DFT (r2SCAN) predicts that LaLiOS [P4/nmm] has an average κL at 300 K of 8.487 W/(m K), a 300 K lattice thermal conductivity (LTC) transverse to the c axis of 11.13 W/(m K) and an isotropic average of the lattice thermal conductivity tensor at 300 K in the absence of isotopic disorder of 8.684 W/(m K).
PET-OMat-S (machine-learned potential) gives calcium peroxide (CaO2) [Immm] (pressure: 2.5 GPa) an average κL at 300 K of 12.05 W/(m K) and an isotropic average of the lattice thermal conductivity tensor at 300 K in the absence of isotopic disorder of 12.17 W/(m K).
PET-OMAD-S (machine-learned potential) predicts that CdMg2O3 [Pmmm] has an average κL at 300 K of 4.470 W/(m K) and an isotropic average of the lattice thermal conductivity tensor at 300 K in the absence of isotopic disorder of 4.514 W/(m K).
DFT (r2SCAN) gives NbTaLi2O4 [P-3m1] (2:2 superlattice) an average κL at 300 K of 19.97 W/(m K), a 300 K lattice thermal conductivity (LTC) transverse to the c axis of 28.22 W/(m K), a c-axis lattice thermal conductivity at 300 K of 3.465 W/(m K) and an isotropic average of the lattice thermal conductivity tensor at 300 K in the absence of isotopic disorder of 20.22 W/(m K).
PET-MAD-S 1.6+D3(BJ) (machine-learned potential) gives wurtzite MgTe [P63mc] (at 4 GPa) an average κL at 300 K of 5.793 W/(m K), a 300 K lattice thermal conductivity (LTC) transverse to the c axis of 5.436 W/(m K), a c-axis lattice thermal conductivity at 300 K of 6.508 W/(m K) and an isotropic average of the lattice thermal conductivity tensor at 300 K in the absence of isotopic disorder of 5.972 W/(m K).
PET-OMAD-S (machine-learned potential) gives Ga3NO3 [R-3m] an average κL at 300 K of 14.32 W/(m K), a 300 K lattice thermal conductivity (LTC) transverse to the c axis of 12.83 W/(m K), a c-axis lattice thermal conductivity at 300 K of 17.31 W/(m K) and an isotropic average of the lattice thermal conductivity tensor at 300 K in the absence of isotopic disorder of 14.53 W/(m K).
PET-OMAD-S+D3(BJ) (machine-learned potential) gives α-beryllia ((10-10)-plane biaxial strain: +1%) an average κL at 300 K of 350.1 W/(m K), a 300 K lattice thermal conductivity (LTC) transverse to the c axis of 354.1 W/(m K), a c-axis lattice thermal conductivity at 300 K of 341.9 W/(m K) and an isotropic average of the lattice thermal conductivity tensor at 300 K in the absence of isotopic disorder of 357.3 W/(m K). As measured, unstrained BeO (P63mc) has a thermal conductivity of 370 W/(m K) (300 K) and a thermal conductivity of 2.5 W/(cm K) (approximate). As measured, unstrained BeO (bromellite, P63mc) has a thermal conductivity of 370 W/(m K) (in the basal plane).
DFT (r2SCAN) gives zinc-blende cadmium telluride [F-43m] an average κL at 300 K of 6.488 W/(m K) and an isotropic average of the lattice thermal conductivity tensor at 300 K in the absence of isotopic disorder of 6.627 W/(m K). In experiments on it, the thermal conductivity is 0.06 W/(cm K), or 6 W/(m K) (300 K).
PET-MAD-S 1.6 (machine-learned potential) gives zinc silicon nitride (ZnSiN2) [R-3m] ([0001] axis strained uniaxially by +1.6%) an average κL at 300 K of 9.481 W/(m K), a 300 K lattice thermal conductivity (LTC) transverse to the c axis of 11.89 W/(m K), a c-axis lattice thermal conductivity at 300 K of 4.666 W/(m K) and an isotropic average of the lattice thermal conductivity tensor at 300 K in the absence of isotopic disorder of 9.624 W/(m K).
PET-MAD-S 1.6 (machine-learned potential) predicts that MgCN2 [P63/mmc] has an average κL at 300 K of 22.95 W/(m K), a 300 K lattice thermal conductivity (LTC) transverse to the c axis of 21.48 W/(m K), a c-axis lattice thermal conductivity at 300 K of 25.88 W/(m K) and an isotropic average of the lattice thermal conductivity tensor at 300 K in the absence of isotopic disorder of 23.71 W/(m K).
DFT (r2SCAN) predicts that AlGaNa2O4 [I-4] has an average κL at 300 K of 6.497 W/(m K), a 300 K lattice thermal conductivity (LTC) transverse to the c axis of 6.613 W/(m K), a c-axis lattice thermal conductivity at 300 K of 6.265 W/(m K) and an isotropic average of the lattice thermal conductivity tensor at 300 K in the absence of isotopic disorder of 6.508 W/(m K).
PET-OMAD-S (machine-learned potential) predicts that scheelite-type yttrium orthovanadate [I41/a] has an average κL at 300 K of 6.661 W/(m K), a 300 K lattice thermal conductivity (LTC) transverse to the c axis of 7.200 W/(m K), a c-axis lattice thermal conductivity at 300 K of 5.582 W/(m K) and an isotropic average of the lattice thermal conductivity tensor at 300 K in the absence of isotopic disorder of 6.664 W/(m K). In the lab, YVO4 (I41/amd) shows a thermal conductivity of 12.1 W/(m K) (along c, 295 K, quasi-one-dimensional flash method), a thermal conductivity of 8.9 W/(m K) (in the basal plane, 295 K, quasi-one-dimensional flash method) and a thermal conductivity of 9.5 W/(m K) (single crystal, along c, undoped, approximate literature average).
DFT (PBEsol) predicts that cubic aluminum nitride [F-43m] has an average κL at 300 K of 282.1 W/(m K) and an isotropic average of the lattice thermal conductivity tensor at 300 K in the absence of isotopic disorder of 282.6 W/(m K). As measured, AlN (P63mc) has a thermal conductivity of 180 W/(m K) (substrate ceramic).
PET-OMat-S (machine-learned potential) gives ZnMg6O7 [R-3m] (pressure: 8 GPa) an average κL at 300 K of 17.50 W/(m K), a 300 K lattice thermal conductivity (LTC) transverse to the c axis of 20.95 W/(m K), a c-axis lattice thermal conductivity at 300 K of 10.60 W/(m K) and an isotropic average of the lattice thermal conductivity tensor at 300 K in the absence of isotopic disorder of 18.79 W/(m K).
PET-OMat-S (machine-learned potential) gives InScN2 [P3m1] (pressure: 8 GPa) an average κL at 300 K of 53.40 W/(m K), a 300 K lattice thermal conductivity (LTC) transverse to the c axis of 59.52 W/(m K), a c-axis lattice thermal conductivity at 300 K of 41.14 W/(m K) and an isotropic average of the lattice thermal conductivity tensor at 300 K in the absence of isotopic disorder of 53.65 W/(m K).
PET-OMat-S (machine-learned potential) gives CuPt-ordered GaAlAs2 [R3m] an average κL at 300 K of 33.93 W/(m K), a 300 K lattice thermal conductivity (LTC) transverse to the c axis of 35.81 W/(m K), a c-axis lattice thermal conductivity at 300 K of 30.17 W/(m K) and an isotropic average of the lattice thermal conductivity tensor at 300 K in the absence of isotopic disorder of 34.43 W/(m K). When Al0.5Ga0.5As (alloy, F-43m) is measured, the thermal conductivity is 11 W/(m K) (alloy).